Computed values

PBE run on Rb4SnO3 in P-1 finished: net magnetic moment μ = 0.00 μB per atom
PBE run on PtTe in R-3m finished: V/N = 23.9 Å3/atom [measured: volume = 22.65 Å³/atom (diffraction)]
r2SCAN run on GdRu₂AlC in Cmcm finished: formation enthalpy = -0.46 eV atom⁻¹
r2SCAN run on AlP₃O₉ in R32 finished: mass density = 2.17 g/cm^3, formation energy ΔE_cp relative to the most competing phases = 5 meV atom⁻¹, atomization energy per atom = 5.57 eV atom⁻¹ [measured: AlP3O9 (cubic, I-43d): density = 2.73 g/cm³ (calculated from lattice parameter, X-ray)]
r2SCAN run on HfZr₂Al in P4/mmm finished: mass density = 7.78 g/cm^3, formation energy ΔE_cp relative to the most competing phases = 20 meV atom⁻¹, atomization energy per atom = 5.62 eV atom⁻¹, total density of states (TDOS) at E_F = 0.72 per eV per atom
PBE run on Dy₂WOsB₄ in Pmn2₁ (remark: 4f moments left out) finished: net magnetic moment μ = 0.00 μB per atom
PBE run on Pb₂TeS in R3̄m finished: V/N = 31.0 Å3/atom
r2SCAN+rVV10 run on Ba2InO3I in P4/nmm finished: net magnetic moment μ = 0.00 μB per atom
r2SCAN run on Ru₄Rh₃Pt₉ in Pm3̄m finished: V/N = 14.7 Å3/atom
r2SCAN+rVV10 run on KLuPo₂ in P6₃/mmc finished: mass density = 7.23 g/cm^3, formation energy ΔE_cp relative to the most competing phases = 8 meV atom⁻¹, atomization energy per atom = 3.88 eV atom⁻¹
r2SCAN run on Ca₃UN₄ in I4/mmm finished: formation enthalpy = -1.50 eV atom⁻¹
r2SCAN+rVV10 run on Ag₂HgBr₄ in Fd3̄m finished: mass density = 6.18 g/cm^3, formation energy ΔE_cp relative to the most competing phases = 25 meV atom⁻¹, atomization energy per atom = 2.31 eV atom⁻¹
r2SCAN+rVV10 run on MnZrTe3 in R-3 finished: V/N = 28.7 Å3/atom
r2SCAN run on Sc₄Sb₂O in I4/mmm finished: net magnetic moment μ = 0.00 μB per atom
r2SCANh run on LiThNSe in P4/nmm finished: computed E_g = 3.29 eV
r2SCAN run on Ga₂Al₄O₉ in C2/m finished: net magnetic moment μ = 0.00 μB per atom
HSE06 run on CsCu₂Br₃ in Cmcm finished: computed E_g (direct) = 3.07 eV [measured: optical gap = 3.89 eV (powder, photoluminescence excitation peak at room temperature)]
PBE run on Cs₃Ca₂H₆ in I4/mmm finished: computed E_g = 0.00 eV
r2SCAN run on KCr₃S₅ in C2/m finished: formation energy ΔE_cp relative to the most competing phases = 19 meV atom⁻¹
r2SCANh run on BC₂N in Pmm2 finished: V/N = 5.8 Å3/atom
r2SCAN run on ZrPdSi in Pnma finished: energy released upon reaction with solid S = 1.81 eV atom⁻¹
PBEsol, harmonic run on LaBiF6 in P-6m2 finished: minimum PBEsol ω_opt at Γ (< 0 if imaginary) = -45 1/cm, highest Γ-point phonon frequency without LO-TO splitting (PBEsol) = 450 1/cm, PBEsol frequency of the softest cell-doubling mode (negative values denote imaginary modes) = -77 1/cm, largest imaginary phonon frequency from PBEsol (shown as negative, 0 if none) = -110 1/cm, highest phonon frequency calculated with PBEsol = 459 1/cm
r2SCAN run on Cu2B2S3 in Cmcm finished: V/N = 13.5 Å3/atom
HSE06+D3 run on Bi₂O₂S in I4/mmm finished: net magnetic moment μ = 0.00 μB per atom